According to GAM, substitutional Pt on the Fe site (site 1 of 4) in cubic Fe13Ge3 (Pm-3m, cubic) (substituted fraction x = 1/26) (remark: doubtful: it includes the strain energy of another functional's geometry) has a substitution energy of 0.34 eV.
At the DFT (LDA) level, a neutral Se-site vacancy (next to 3 Sc) in rhombohedral ScGeSbSe4 (R3m, rhombohedral) (28-atom supercell) shows a DOS within ~0.4 eV of EF of 0.315 states/eV per atom.
According to HISS+SOC, monoclinic MgCd2Zn2S5 (Cm, monoclinic) has a computed energy band gap of 3.32 eV.
According to r2SCAN+SOC, substitutional In on the Sn site in hexagonal La2Pt3Sn (P63/mmc, hexagonal) (substituted fraction x = 1/6) (remark: doubtful: it includes the strain energy of another functional's geometry) has a substitution energy of 0.48 eV.
According to DFT-PBEsol, a neutral W vacancy (site 3 of 3) in VWN2 (P3m1) (48-atom cell) has a DOS within ~0.4 eV of EF of 0.356 states/eV per atom.
At the DFT-PBEsol level, CuBC4N4 (P-43m) shows a lattice constant a of 5.370 Å. As measured, CuBC4N4 (P-43m) has a = 5.431 Å (X-ray diffraction).
At the MACE-MPA-0 (machine-learned potential) level, triclinic Ba4Mn3NiAs4N2 (P1, triclinic) shows an isotropic shear modulus μ (Hill approximation) of 25.61 GPa, a Hill-averaged Young's modulus of 63.70 GPa, a frequency of the highest optical mode at Γ in the computed cell of 737.7 cm⁻¹, a Hill-averaged Poisson ratio of 0.244, a polycrystalline longitudinal elastic wave velocity vl of 3.543 km s⁻¹ and a S-wave velocity of the polycrystalline material of 2.063 km s⁻¹.
At the rev-vdW-DF2 level, a neutral Ir vacancy (site 1 of 2) in Ir3B2 (Fdd2) (30-atom cell, B-rich) (remark: doubtful: it includes the strain energy of another functional's geometry) shows an energy of formation of 1.46 eV.